Calculations on an As3Cd2PSi2(101) slab [C2] with DFT-r2SCAN yield an E_vac − E_VBM of 5.4 eV. Calculations on Ag2BiKS3 [P-1] with HSE06 with spin-orbit coupling yield a calculated energy band gap of 1.9 eV. With HSE06+D3, we obtain for CGa3N3Si [Pmn21] a V/N of 11 Å^3/atom. Calculations on a ditantalum boride(332) slab [I4/mcm] with DFT-r2SCAN yield a workfunction of 4.4 eV. With r2SCAN+rVV10, we obtain for CON6 [Pnma] a V/N of 13 Å^3/atom. Measurements on it find a volume of 13.58 Å³/atom (150 K, diffraction). Calculations on CdRb2SiTe4 [I-42m] with DFT-HSE06 yield a calculated energy band gap of 1.9 eV. With DFT-r2SCAN, we obtain for a BN2Ti4(131) slab [Cmcm] a specific surface energy of 2.4 J/m². Calculations on Al12O24Se2Sr7Zr [Cm] with DFT-r2SCAN yield a ΔH_f of -3.2 eV atom⁻¹.